Calculated properties

crystal & symmetry & case & functional & remark & result & lab value \\
\hline
1T-TiSe2 & P-3m1 & - & rev-vdW-DF2 & - & net moment 0.00 μB/atom & - \\
CaMgF4 & C2/c & - & an optimally tuned hybrid & - & theoretical band gap 12.75 eV & - \\
In5SnSb3Te & P1 & - & r2SCAN & - & density 5.50 g/cm³; energy above competing phases 5 meV/atom; cohesive energy 2.75 eV/atom & - \\
LaPd5 & Cmmm & - & r2SCAN & - & energy of formation -0.54 eV/atom & - \\
Sc2Fe3Ir & P6_3/mmc & - & r2SCAN & - & largest atomic moment 2.70 μB; magnetisation 0.82 T; size of the spin polarisation at Fermi level 10 %; lead of parallel spins over the best other order 52 meV per magnetic atom & - \\
L-Mg2NF & - & - & r²SCAN+rVV10 & - & volume 10.8 Å³/atom & volume = 11.00 Å³/atom (diffraction) \\
Cr2B3 & Cmcm & (170)-oriented surface & r2SCAN & - & surface energy 2.39 J/m2 & - \\
Sc3CoGa5 & Amm2 & (031)-oriented surface & r2SCAN & - & surface energy 1.49 J/m2 & - \\
Gd2HgO4 & C2/m & - & r2SCAN & - & theoretical band gap 2.72 eV & - \\
Mg2Zn3SeS4 & I-4m2 & bands: hse06, direction: fastest, kelvin: 300, field: 100, length: 50, screening: 0.0904 & ensemble Monte Carlo (on r²SCAN's valleys corrected by HSE06, with an input set by hand) & with an input chosen by hand & maximum drift velocity of electrons 1.79 10⁷ cm/s; field at which electrons reach 90% of their maximum velocity 82 kV/cm; field at the electrons' peak velocity 110 kV/cm; fall of the electrons' velocity between the field of its maximum and twice that field 31 %; drift velocity of electrons at 100 kV/cm 1.78 10⁷ cm/s; mean energy of electrons at 100 kV/cm 0.257 eV & - \\
LiCaCl3 & Cmc2_1 & - & HSE06+D3 & - & energy of formation -2.42 eV/atom & - \\
FeCo7 & Im-3m & - & r2SCAN & - & volume 11.0 Å³/atom & - \\
Ca4Au3Sb & Im-3m & - & r²SCAN+rVV10 & - & theoretical band gap 0.00 eV & - \\
Y2GeO5 & C2/c & (110)-oriented surface & r²SCAN+rVV10 & perhaps lowered by a distortion & surface energy 1.25 J/m2 & - \\
Ca4CdS5 & R3m & (11-20) surface & r2SCAN & - & surface energy 0.53 J/m2 & - \\
PbBiS2F & P4/nmm & - & optB86b-vdW & - & net moment 0.00 μB/atom & - \\